Computed values

We ran rev-vdW-DF2 on AlBN₂ (Cm) (+0.5% biaxial strain in the (010) plane) and found that its volume is 8.9 Å³ per atom. We ran DSH on Ra₂AsPH₂ (Pm) and found that its calculated band gap is 2.05 eV. When WMo₂Mn (F4̄3m) is calculated with r2SCAN, the volume is 14.5 Å³ per atom. When Ga₄NP₂Bi (Pmm2) is calculated with HSE06, the calculated band gap is 0.00 eV. We ran HSE06 on MgGeN2 (P3m1) (-3% uniaxial strain along [0001]) and found that its calculated band gap is 1.47 eV. In the lab, MgGeN2 (Pna21) shows a band gap of 4.28 eV (film, optical transmittance). When BaMg3 (P63/mmc) is calculated with mBEEF, the energy of formation is 0.03 eV per atom. When MoGa (Cmcm) is calculated with WC, the density of states within about 0.2 eV of the Fermi level is 0.842 states/eV per atom and the mean Fermi velocity is 3.487 10⁵ m/s. When LiGaSe₂ (I4̄2d) is calculated with PET-OMat-S+D3(BJ) (machine-learned potential), the shear modulus (Hill average) is 18.98 GPa, the Young's modulus (Hill average) is 49.34 GPa, the elastic constant C11 is 58.15 GPa, the elastic constant C12 is 29.17 GPa, the elastic constant C13 is 34.84 GPa and the elastic constant C33 is 56.31 GPa. When GaAlB₂Sb₄ (Pmm2) (+3% biaxial strain in the (001) plane) is calculated with PET-OMat-S (machine-learned potential), the energy relative to the unstrained cell is 13.57 meV/atom and the mean in-plane stress, positive in tension is 2.968 GPa. We ran PET-MAD-S 1.6 (machine-learned potential) on LiRh₆Si₄ (P6̄m2) and found that its bulk modulus is 190 GPa. We ran PBEsol on CdZn₂S₃ (Imm2) and found that its volume is 20.9 Å³ per atom. We ran HSEsol on Co5PtNi2 (I4/mmm) and found that its calculated band gap is 0.00 eV.